First-principles data

[r²SCAN] Dy2Mo3O10(SeO3)2·H2O (P21/m): cell volume per atom = 13.1 Å³/atom; vs lab value: volume 13.03 Å³/atom (293 K, diffraction)
[r2SCAN+U] LiCr(CO3)(SO4) (P21): cell volume per atom = 13.7 Å³/atom